Within PBE+U, Ce3HfO8 [P4/mmm] is found to have a volume of 13 Å³ per atom.
B2 CoFe (at 3 gigapascals) was studied in rSCAN, where its volume equals 11 Å³ per atom. Measurements on CoFe (Pm-3m) at ambient pressure find a volume of 11.66 Å³/atom (diffraction).
Within MACE-MPA-0 (machine-learned potential), Ti₃MoN₂ [Imm2, orthorhombic] ((100) in-plane biaxial strain of -3%) is found to have a volume of 12 Å³ per atom.
Within GGA-PBEsol, ordered Ge₀.₅Si₀.₅O₂ [P6₃, hexagonal] is found to have a volume of 17 Å³ per atom.
Within AM05, ordered Ge₀.₂₅Si₀.₇₅ [P4̄m2, tetragonal] is found to have a volume of 21 Å³ per atom.
Mg4YMn [Cmcm] was studied in GGA-PBE, where its volume equals 23 Å³ per atom.
ordered Hf₀.₅Ti₀.₅Ge [Cmmm, orthorhombic] was studied in GGA-PBE, where its volume equals 18 Å³ per atom.
Within rVV10, ordered W₀.₅Mo₀.₅Se₂ [P3̄m1, trigonal] is found to have a volume of 21 Å³ per atom.
SrZrPt₂Bi₂ [R3m, rhombohedral] was studied in GGA-PBE, where its volume equals 27 Å³ per atom.
Within SevenNet-0 (machine-learned potential), Pb2HfNbO6 [Pmm2] is found to have a volume of 14 Å³ per atom.
Mn₂PCl [R3̄m, rhombohedral] (at 4.5 gigapascals) was studied in PET-OMat-S (machine-learned potential), where its volume equals 15 Å³ per atom.
Within GGA-PBE, ScYAl₂N₄ [Pm, monoclinic] is found to have a volume of 13 Å³ per atom.
Within GGA-PBEsol, layered Li2MnO3 [C2/m] (remark: not the ground state) is found to have a volume of 8 Å³ per atom. Measurements on it find a volume of 8.24 Å³/atom (diffraction).
Within r²SCAN, K₂AgAlCl₆ [Fm3̄m, cubic] is found to have a volume of 25 Å³ per atom.
Within PET-OMAD-S (machine-learned potential), LiMg₂Pt [Fm3̄m, cubic] ((001) in-plane biaxial strain of +1%) is found to have a volume of 16 Å³ per atom.
Within PBE+D3(BJ), NbWMo₂Se₈ [Pmm2, orthorhombic] is found to have a volume of 20 Å³ per atom.
tetragonal spinel trimanganese tetroxide was studied in PET-OMat-S (machine-learned potential) (remark: not the ground state), where its volume equals 12 Å³ per atom. As measured, it has a volume of 11.16 Å³/atom (diffraction).
Within GFN1-xTB (tight binding), ordered In₀.₂Ga₀.₆Al₀.₂N [Cm, monoclinic] is found to have a volume of 14 Å³ per atom.
Within r²SCAN, Ba₂CuSe₃ [P6̄, hexagonal] is found to have a volume of 39 Å³ per atom.
Within GGA-PBEsol, Bi₂RuFeO₆ [R3, rhombohedral] (-1.6% [0001] uniaxial strain) (remark: doubtful) is found to have a volume of 12 Å³ per atom.
Within PET-OMat-S (machine-learned potential), InGaSb2 [P3m1] (-2% biaxial strain in the (0001) plane) is found to have a volume of 32 Å³ per atom.
Within GGA-PBE, Al2AsSb [P-4m2] is found to have a volume of 27 Å³ per atom.
Within EAM (force field), FePt₂Ni [P4/mmm, tetragonal] is found to have a volume of 13 Å³ per atom.
Within rev-vdW-DF2, SrHfO₃ (strontium hafnium oxide) [Imma, orthorhombic] is found to have a volume of 14 Å³ per atom.
Within GGA-PBE, ordered Mg₀.₅Zn₀.₅Ga₂O₄ [F4̄3m, cubic] ((110) in-plane biaxial strain of +2.4%) is found to have a volume of 11 Å³ per atom.
pyrite cobalt disulphide (at 3 gigapascals) was studied in GGA-PBEsol, where its volume equals 13 Å³ per atom. In the lab, CoS2 (Pa-3) at ambient pressure shows a volume of 14.16 Å³/atom (295 K, diffraction).
Within PET-OMAD-S+D3(BJ) (machine-learned potential), W3MoS2Se6 [P3m1] (-3% uniaxial strain along [1-100]) is found to have a volume of 18 Å³ per atom.
Within PET-OMat-S (machine-learned potential), Ba₂FeVO₆ [Pmm2, orthorhombic] ((100) in-plane biaxial strain of -4.5%) is found to have a volume of 13 Å³ per atom.
As2Sn2O7 [Fd-3m] was studied in GGA-PBEsol, where its volume equals 12 Å³ per atom.
Within SevenNet-0 (machine-learned potential), LiAuCl₂ [R3̄m, rhombohedral] is found to have a volume of 20 Å³ per atom.
Ir2B3 [C2/m] (+0.75% uniaxial strain along [001]) was studied in PET-OMAD-S (machine-learned potential), where its volume equals 10 Å³ per atom.
Within SevenNet-l3i5 (machine-learned potential), MgCdZn2O4 [P1] (P1 order with 60% unlike pairs) is found to have a volume of 13 Å³ per atom.